When La$_{2}$Mn$_{3}$ZnGe$_{4}$ (P$\bar{4}$m2) is calculated with SevenNet-l3i5 (machine-learned potential) (remark: without LO-TO splitting), the highest zone-center phonon frequency is 230 cm-1.

We ran PET-OMat-S+D3(BJ) (machine-learned potential) on C$_{3}$H$_{20}$N$_{4}$O$_{10}$ (Fmm2) (pressure: 4 GPa) (remark: without LO-TO splitting) and found that its highest zone-center phonon frequency is 3390 cm-1.

We ran PET-OMAD-S+D3(BJ) (machine-learned potential) on TiSnPt$_{2}$S$_{8}$ (C2/m) (remark: without LO-TO splitting) and found that its highest zone-center phonon frequency is 355 cm-1.

When Co$_{3}$Pd$_{2}$Pt$_{3}$ (P3m1) is calculated with MACE-MPA-0 (machine-learned potential) (remark: without LO-TO splitting), the highest zone-center phonon frequency is 233 cm-1.

We ran PET-OMat-S (machine-learned potential) on Be$_{2}$Mg$_{3}$Se$_{2}$Te$_{3}$ (R3m) (remark: without LO-TO splitting) and found that its highest zone-center phonon frequency is 475 cm-1.

When Li$_{3}$AsO$_{4}$ (P$\bar{4}$3n) is calculated with SevenNet-0 (machine-learned potential) (remark: without LO-TO splitting), the highest zone-center phonon frequency is 799 cm-1. Experimentally, Li3AsO4 (Pnma) has a highest zone-centre phonon of 888 cm⁻¹ (powder, infrared absorption).

When KLiTlAs (R3m) is calculated with PET-OMAD-S (machine-learned potential) (remark: without LO-TO splitting), the highest zone-center phonon frequency is 380 cm-1.

When MgSc2Rh (P4/mmm) is calculated with PET-OMat-S (machine-learned potential) (remark: without LO-TO splitting), the highest zone-center phonon frequency is 238 cm-1.